monoclinic SiO2 [C2], -1% [010] uniaxial strain | BKS (force field) | V/N: 18 Å^3/atom; vs experiment: unstrained SiO2 (P3221): volume = 12.58 Å³/atom (298 K, diffraction)
SnSi2 [I41/amd] | r2SCAN meta-GGA (remark: doubtful) | electronic density of states near the Fermi level (within about 0.2 eV): 0.301 states/eV per atom
trigonal Ga6PAs5 [P3m1], +2.4% equibiaxial strain in (10-10) | DFT (PBEsol) | energy difference ΔE with respect to the unstrained lattice: 11.46 meV atom⁻¹ | average in-plane stress (tensile positive): 3.457 GPa
hexagonal AlP [P-6m2] | WC | electronic density of states near the Fermi level (within about 0.2 eV): 0.298 states/eV per atom | Fermi velocity averaged over the Fermi surface: 11.80 10⁵ m/s
Pd2SiGe [P21], -1% uniaxial strain along [010] | r2SCAN meta-GGA (remark: doubtful: it relaxed to a cell whose proportions differ from the given one's by over 8%) | electronic density of states near the Fermi level (within about 0.2 eV): 0.261 states/eV per atom | energy difference ΔE with respect to the unstrained lattice: 0.846 meV atom⁻¹ | longitudinal stress in uniaxial tension (+) or compression (−): -1.735 GPa
hexagonal TiMoN2 [P6_3/mmc], -2% equibiaxial strain in (0001) | PET-OMat-S (machine-learned potential) (remark: without LO-TO splitting) | ω_max(Γ): 634 cm-1
hexagonal LiBeSb [P6_3mc] | PW91 | V/N: 17 Å^3/atom; vs experiment: volume = 16.78 Å³/atom (diffraction)
rhombohedral BeGeAs2 [R3m], constrained to the BeSnAs2 lattice | HSE03 | calculated band-gap energy: 0.0 eV
Pd5InAs [P4/mmm], +1.5% biaxial strain in the (001) plane | DFT-LDA | calculated band-gap energy: 0.0 eV
trigonal PbTiCSn [P3m1], at p = 8 GPa | vdW-DF-cx | electronic density of states near the Fermi level (within about 0.4 eV): 0.556 states/eV per atom
cubic MgAl2 [Fd-3m], -0.75% equibiaxial strain in (001) | DFT (PBE) | lowest zone-center optical phonon frequency (negative if imaginary): 113.7 cm-1
tetragonal ZnSnO2 [P4mm] | DFT-LDA | ΔEf: -1.4 eV per atom
NaCl-type GaP, at p = 1.5 GPa | PET-MAD-S 1.6 (machine-learned potential) (remark: doubtful: it includes the strain energy of another functional's geometry) | enthalpy with the P63/mmc phase taken as zero: -77.94 meV atom⁻¹
tetragonal Pt5InAs [P4/mmm], (100) plane strained biaxially by +3%, remaining dimensions unchanged | MACE-MPA-0 (machine-learned potential) | energy difference ΔE with respect to the unstrained lattice: 34.79 meV atom⁻¹ | average in-plane stress (tensile positive): 10.10 GPa
orthorhombic Li3AsO4 [Pmn2_1] | DFT (PBEsol) | ΔEf: -2.0 eV per atom; vs experiment: formation enthalpy = -1623.4 kJ/mol (orthorhombic, 298 K)
orthorhombic ScPb2NbO6 [Pmm2], +0.8% [010] uniaxial strain | TPSS (remark: doubtful) | harmonic average of the effective mass of holes over crystal directions: 0.539 m0
cubic Mg7Mn [Fm-3m] | WC (remark: not the ground state) | net magnetic moment μ: 0.5 Bohr magnetons per atom
rhombohedral NaBiTi2O6 [R3], +1.6% [0001] uniaxial strain | DFT (PBEsol) (remark: without LO-TO splitting) | ω_max(Γ): 796 cm-1
hexagonal Au2Al [P6_3/mmc] | PBE+D4 | electronic density of states near the Fermi level (within about 0.2 eV): 0.220 states/eV per atom
Fe2ReO6 [P42/mnm] | PBE+U | ΔEf: -1.8 eV per atom
rhombohedral ordered Zn0.5Hg0.5Se0.5Te0.5 [R3m] | LAK | V/N: 31 Å^3/atom
tetragonal Ba2CrSi2O8 [P4bm] | WC | largest local magnetic moment (spin contribution): 1.888 μB
Li2PtP2O7 [Imma] | DFT (PBE) (remark: doubtful) | harmonic average of the effective mass of holes over crystal directions: 0.703 m0
cubic Mg3GaAs [Pm-3m] | DFT (PBEsol) | Hill-averaged Poisson ratio: 0.328 | longitudinal sound speed in the polycrystalline material: 4.473 km s⁻¹ | vt (polycrystal): 2.261 km s⁻¹ | elastic-constant Debye temperature TD: 259.6 K
tetragonal Fe2Co2PtNi [P4mm], -1.2% equibiaxial strain in (001) | DFT (PBE) | cell parameter a: 2.835 Å | c lattice constant: 9.008 Å | theoretical density: 11.09 g/cc | average nearest-neighbor distance: 2.454 Å | shortest Fe–neighbor distance in the first coordination shell: 2.403 Å | longest Fe bond length in the first coordination shell: 2.476 Å
CsHg4As3 [P4/mmm] | PET-OMat-S (machine-learned potential) | K0: 22 GPa
NaNiGe2O6 [C2/c] | r2SCAN meta-GGA | net magnetic moment μ: 0.1 Bohr magnetons per atom
rhombohedral ordered KTa0.5Nb0.5O3 [R3m], at p = 4 GPa | HSE06@PBE | calculated direct band gap: 3.877 eV
tetragonal ErNi4P4 [I4/m] | DFT (PBE) | ΔEf: -0.6 eV per atom
PtPdTi2Ge4 [Pm] | PET-OMat-S (machine-learned potential) | modulus of rigidity (Hill average): 34.84 GPa | Young's modulus E in the Hill approximation: 95.01 GPa | Hill-averaged Poisson ratio: 0.363 | longitudinal sound speed in the polycrystalline material: 4.396 km s⁻¹ | vt (polycrystal): 2.036 km s⁻¹ | elastic-constant Debye temperature TD: 265.6 K
trigonal RbAgI2 [P-3m1], constrained to the RbAgBr2 lattice | DFT (PBE) | conduction-band effective mass: 0.23 m0
Ga3Al3Sb3Bi2As [Cm], at 3 GPa | DFT (PBE) (remark: doubtful: the gap is so narrow that the bands may be inverted) | conduction-band effective mass: 0.02 m0